Calculated properties

A neutral Ga vacancy (V_Ga) (site 1 of 3) in a sheet of gallium monoselenide (36-atom cell) was studied in DFT (PBEsol), where its out-of-plane distance between the outermost atoms equals 5.459 Å, its mean outward relaxation of the nearest neighbours around the defect equals -0.442 Å and its maximum host-atom displacement equals 0.738 Å.

Within DFT (PBEsol), a (100)-oriented ZrTaIr2Si2 surface (Pmn2_1, #31) (5.8 Å film) is found to have a D(E) averaged from about 0.2 eV below to about 0.2 eV above EF of 0.865 states/eV per atom.

a (11-20)-oriented LiBSe2 surface (P3m1, #156) (8.8 Å film) was studied in r2SCAN meta-GGA, where its theoretical VBM–CBM gap equals 1.58 eV.

Ga2PSb (P3m1, #156) was studied in DFT (PBEsol), where its length of lattice vector a equals 4.067 Å and its c-axis lattice parameter equals 6.736 Å.

A sheet of PAsO4 (Pnma, #62) (1 layer) was studied in HSE06@PBE, where its theoretical minimum direct energy gap equals 6.377 eV.

a (110)-oriented zinc-blende aluminium antimonide surface (6.5 Å film) was studied in vdW-DF-C09 (remark: doubtful: it includes the strain energy of another functional's geometry), where its surface energy per unit area equals 0.80 J m-2.

rock-salt YN (Fm-3m) was studied in SevenNet-l3i5 (machine-learned potential), where its V/N equals 14.9 Å³ per atom. Experimentally, it has a volume of 14.65 Å³/atom (diffraction).

Ni3Sn4 (C2/m) was studied in PET-OMat-S (machine-learned potential), where its V/N equals 18.2 Å³ per atom. Experiment gives it a volume of 17.86 Å³/atom (diffraction).

A Sn atom occupying a Ta lattice site (Sn_Ta) in ditantalum pentoxide (C2/m, #12) (25% Sn) was studied in DFT (PBE), where its net spin magnetization integrated over the cell equals 1 Bohr magnetons and its largest atomic spin magnetic moment equals 0.430 Bohr magnetons.

Within DFT (PBEsol), a neutral Cs vacancy (V_Cs) (site 1 of 2) in Cs2Mg2Br3I3 (P-6m2, #187) (30-atom cell) is found to have a theoretical max. energy gap near EF of 3.674 eV and a theoretical energy gap between occupied and unoccupied states of 0.000 eV.

TiVSi4 (Amm2, #38) was studied in r2SCAN meta-GGA, where its formation enthalpy equals -0.40 eV per atom.

Within HSE06@PBE, a (101)-oriented thallium gallium ditelluride surface (I4/mcm, #140) (5.3 Å film) is found to have a theoretical minimum direct energy gap of 1.156 eV.

Within MS2, θ-Al2O3 (C2/m) (remark: doubtful: it includes the strain energy of another functional's geometry) is found to have a formation enthalpy of -3.23 eV per atom. When Al2O3 (phase not stated) is measured, the formation enthalpy is -1670 kJ/mol (298 K).

a (100)-oriented SnGeO4 surface (Cmmm, #65) (6.5 Å film) was studied in DFT (PBEsol), where its ⟨dNN⟩ equals 1.894 Å, its slab thickness between the outermost nuclei equals 6.319 Å and its minimum nearest-neighbour distance equals 1.778 Å.

Within DFT-LDA, Sn substituting for In in InSbNi2O6 (R3) (1 in 4) (remark: doubtful) is found to have a net spin magnetization integrated over the cell of 0.424 Bohr magnetons and a largest atomic spin magnetic moment of 1.356 Bohr magnetons.

Within PBE+D3, the (110) surface of MgO (Fm-3m) (11.9 Å film) (remark: doubtful: it includes the strain energy of another functional's geometry) is found to have a surface energy per unit area of 2.78 J m-2. When MgO (Fm-3m) is measured, the surface energy is 1.2 J/m² (experimental).